{"formula": "pyrophanite (TiMnO3)", "sg": "R-3", "case": "cell parameters taken from ZnTiO3", "measured": "unstrained TiMnO3 (R-3): ordered moment 4.529 μB (for Mn, 5 K, neutron powder diffraction)", "xc": "mBJ", "maximum local spin moment [μB]": 4.446}
{"formula": "orthorhombic Sr2YFe4O8 (strontium yttrium iron oxide)", "sg": "Cmmm", "xc": "PBE+U", "maximum local spin moment [μB]": 4.050}
{"formula": "monoclinic FeBiP (iron bismuth phosphide)", "sg": "P21/c", "xc": "DFT-PBE", "maximum local spin moment [μB]": 0.000}
{"formula": "rhombohedral CdCoO2 (cadmium cobalt oxide)", "sg": "R-3m", "case": "(11-20) biaxial strain, ε = -3.6%", "xc": "DFT-HSE06", "maximum local spin moment [μB]": 2.579}
{"formula": "orthorhombic HfNbTi2O8 (hafnium niobium titanium oxide)", "sg": "Cmm2", "case": "at 2.5 gigapascals", "xc": "optB88-vdW", "maximum local spin moment [μB]": 0.277}
{"formula": "Ca2MnB2O6", "sg": "P21/c", "xc": "DFT-r2SCAN", "maximum local spin moment [μB]": 4.540}
{"formula": "Fe2Co4InAl", "sg": "R-3m", "xc": "DFT-PBE", "maximum local spin moment [μB]": 2.774}
{"formula": "NaCoO2", "sg": "Pmmn", "xc": "DFT-PBE", "maximum local spin moment [μB]": 1.595, "ΔE relative to R-3m [meV per atom]": 142.4}
{"formula": "rhombohedral Sc2RuFeO6 (scandium ruthenium iron oxide)", "sg": "R3", "xc": "DFT-HSE06", "remark": "doubtful", "maximum local spin moment [μB]": 4.146}
{"formula": "monoclinic Sr3Ti4Cr2O15 (strontium titanium chromium oxide)", "sg": "C2", "xc": "PBE+U", "maximum local spin moment [μB]": 2.170}
{"formula": "rhombohedral V3Na2SeO8", "sg": "R-3m", "xc": "DFT-r2SCAN", "maximum local spin moment [μB]": 1.710}
{"formula": "monoclinic CaMnTe2 (calcium manganese telluride)", "sg": "C2/m", "xc": "revPBE", "maximum local spin moment [μB]": 4.176, "hole effective mass (harmonic mean over directions) [m_0]": 0.397}
{"formula": "cubic Tm-Hg compound TmHg", "sg": "Pm-3m", "xc": "DFT-r2SCAN", "maximum local spin moment [μB]": 1.454}
{"formula": "TiFeO3", "sg": "R3c", "case": "on the lattice of ScFeO3", "measured": "unstrained TiFeO3 (ilmenite, R-3): ordered moment 4 μB (for Fe)", "xc": "DFT-HSE06", "maximum local spin moment [μB]": 3.700}
{"formula": "monoclinic V4Sr2O9F2", "sg": "C2/m", "xc": "DFT-r2SCAN", "maximum local spin moment [μB]": 0.980}
{"formula": "tetragonal CrN (chromium nitride)", "sg": "I4/mmm", "case": "(001) in-plane biaxial strain of +2.4%, no out-of-plane cell relaxation", "measured": "unstrained CrN (phase not stated): ordered moment 2.36 μB (for Cr, 4.2 K, low-temperature distorted phase, neutron diffraction)", "xc": "DFT (LDA)", "maximum local spin moment [μB]": 1.686, "E_strain [meV per atom]": 21.40, "average of the two in-plane principal stresses (tension taken as positive) [GPa]": 16.66}
{"formula": "hexagonal Na6MnP4 (sodium manganese phosphide)", "sg": "P63mc", "xc": "DFT-PBE", "maximum local spin moment [μB]": 1.540}
{"formula": "orthorhombic Na2LiCr4O8 (sodium lithium chromium oxide)", "sg": "Pmmn", "xc": "PBE+U", "maximum local spin moment [μB]": 2.850}
{"formula": "γ-HMnO2", "case": "at 16 gigapascals", "xc": "MS2", "maximum local spin moment [μB]": 3.466}
{"formula": "orthorhombic Mn-Ni compound MnNi", "sg": "Amm2", "case": "under uniaxial strain of +2% in the [010] direction", "xc": "DFT-PBEsol", "maximum local spin moment [μB]": 2.052, "E_strain [meV per atom]": 2.474}
{"formula": "rhombohedral Cr2SbFeO6", "sg": "R3", "xc": "DFT-r2SCAN", "maximum local spin moment [μB]": 3.790}
{"formula": "orthorhombic CsB2VO6", "sg": "Pmn21", "xc": "PBE+U", "maximum local spin moment [μB]": 0.000}
{"formula": "orthorhombic FeSbS4", "sg": "Cmmm", "xc": "DFT-PBE", "maximum local spin moment [μB]": 1.969}
{"formula": "orthorhombic MnSn2O5 (manganese tin oxide)", "sg": "Cmcm", "xc": "DFT-r2SCAN", "maximum local spin moment [μB]": 4.520}